Computed values

1. PbMg2SiP4 [I-4]: DFT-HSE06 V/N 23.4 Å³ per atom
2. CsRbK2OI2 [I4mm]: DFT-r2SCAN V/N 39.0 Å³ per atom
3. Mg2PbGeBi4 [I-4]: DFT-HSE06 V/N 36.6 Å³ per atom
4. HgMgS2 [R3m], at a pressure of 3 GPa: DFT-r2SCAN V/N 23.2 Å³ per atom
5. Ga2BP3 [P3m1], +2.4% [0001] uniaxial strain: DFT-r2SCAN V/N 17.6 Å³ per atom
6. L1₂-ordered AgPt3: LAK V/N 16.6 Å³ per atom [experiment: volume 14.83 Å³/atom (diffraction)]
7. GaAlBAs3 [P3m1], at 5 GPa: r2SCAN+D3(BJ) V/N 18.6 Å³ per atom
8. Au3Ag3O4 [R-3m]: DFT-PBEsol V/N 16.0 Å³ per atom
9. Heusler InCu2Zr, at a pressure of 6 GPa: DFT-PBEsol V/N 15.3 Å³ per atom [experiment: InCu2Zr (Fm-3m) at ambient pressure: volume 16.15 Å³/atom (diffraction)]
10. 9R-ZnS: MACE-MPA-0 (machine-learned potential) V/N 20.2 Å³ per atom [experiment: ZnS (8-layer polytype, P63mc): volume 19.71 Å³/atom (diffraction)]
11. HfRu2Ge2 [I4/mmm]: DFT-HSE06 V/N 16.3 Å³ per atom
12. Ga2RhV5 [P-4m2]: DFT-PBEsol V/N 13.1 Å³ per atom
13. Y3LaSb2Se2 [Pm], (100) plane strained biaxially by -1.5%: DFT-HSE06 V/N 27.4 Å³ per atom
14. Ga4SeSTe4 [P1]: DFT-PBEsol V/N 28.6 Å³ per atom
15. Bi2BaO4 [C2/m]: DFT (LDA) V/N 17.8 Å³ per atom
16. Al2In3PSb4 [R3m], (0001) plane strained biaxially by +3%: r2SCAN+SOC V/N 32.2 Å³ per atom
17. Al3In3As5Sb [Cm]: DFT-PBEsol V/N 26.3 Å³ per atom
18. In3AlAsSb3 [Cm]: DFT-r2SCAN V/N 31.8 Å³ per atom
19. Sn3GeO8 [Immm]: rigid-ion Morse (force field) V/N 11.3 Å³ per atom
20. BaY2O4 [Fd-3m]: DFT-HSE06 V/N 17.5 Å³ per atom
21. Ag3SbTe4 [C2/m]: DFT-PBEsol V/N 25.5 Å³ per atom
22. In2SiGeO7 [P2_1]: r2SCAN+D3(BJ) V/N 12.3 Å³ per atom
23. MgTiAg4 [Cmmm]: PET-OMAD-S (machine-learned potential) V/N 16.7 Å³ per atom
24. AuAgY2Te [P-6m2], at a pressure of 6 GPa: DFT-HSE06 V/N 24.6 Å³ per atom
25. Sn2MgPb2S5 [R-3m]: r2SCAN+SOC V/N 24.0 Å³ per atom
26. In4Al3As2Sb5 [R3m]: DFT-r2SCAN V/N 30.7 Å³ per atom
27. SnSe2 [P2_1]: N12 V/N 34.0 Å³ per atom [experiment: SnSe2 (P-3m1): volume 25.73 Å³/atom (diffraction)]
28. AlGaBaSe4 [P4/nbm], (001) plane strained biaxially by -1.5%: rev-vdW-DF2 V/N 28.9 Å³ per atom
29. AgCuLiCsBr4 [C2]: PBE0 V/N 34.3 Å³ per atom
30. HfCaF6 [Fm-3m]: PET-MAD-S 1.6+D3(BJ) (machine-learned potential) V/N 19.1 Å³ per atom
31. AgBaPSe3 [P2_1/m]: SevenNet-l3i5 (machine-learned potential) V/N 26.5 Å³ per atom
32. AlPt3 [P-6m2]: DFT-HSE06 V/N 14.9 Å³ per atom